DFT results

crystal & symmetry & system & theory & result & experimental value \\
\hline
tetradymite Bi$_{2}$Te$_{2}$S & - & scheme: MBD-FI, parts: layers & HSE06 without dispersion (on r2SCAN+rVV10's structures) & E$_{exf}$ (HSE06, no dispersion) 0.8 meV/Å^2 & - \\
LaPO4 & P21/c & - & hybrid DFT (HSE06) & formation energy from the elements -3.19 eV atom⁻¹ & formation enthalpy = -1994 kJ/mol (powder, 298 K, oxide melt solution calorimetry) \\
SnHf$_{3}$O$_{8}$ & P1 & - & DFT (r2SCAN) & r2SCAN high-frequency relative permittivity 4.46 & - \\
(103)-oriented spinel V$_{2}$AlO$_{4}$ surface & Fd-3m & - & DFT (r2SCAN) & surface energy per unit area 1.94 J/m^2 & - \\
CaBeO2 & I-42d & neutral O vacancy & DFT (r2SCAN) & ΔM$_{tot}$ per vacancy 0.00 μB & - \\
AlIn$_{3}$O$_{6}$ & R-3 & - & HSE06 with spin-orbit coupling where it matters, over all directions & average electron effective mass 0.27 m₀ & - \\
Zn$_{3}$TeS$_{2}$ & Cmc2$_{1}$ & - & DFT (r2SCAN) & density ρ 4.82 g cm⁻³; signed distance to the hull of all other phases (positive above) 37 meV per atom; cohesive energy per atom 2.91 eV atom⁻¹ & - \\
(131)-oriented Sc$_{6}$S$_{5}$ surface & C2/m & - & DFT (r2SCAN) & E$_{vac}$ − E$_{F}$ 2.81 eV & - \\
Au$_{2}$BaS$_{2}$ & I4$_{1}$/amd & - & hybrid DFT (HSE06) & calculated smallest direct band-gap energy E$_{g}$,dir 2.56 eV; bandgap calculated with spin–orbit coupling (SOC) 2.45 eV & band gap = 2.49 eV \\
OsPbO$_{3}$ & Fd-3m & - & r2SCAN+rVV10 & net spin moment 0.00 Bohr magnetons per atom & - \\
TiMnBe4 & F-43m & - & DFT (r2SCAN) & calculated energy band gap 0.00 eV & - \\
In$_{5}$Co$_{2}$Zr$_{4}$ & P2/m & - & DFT (r2SCAN) & largest local moment 1.07 μB; J$_{s}$ 0.00 T; magnitude of the spin polarization at the Fermi level 0.00 %; energy change from FM to the most stable non-FM ordering -35 meV per magnetic atom & - \\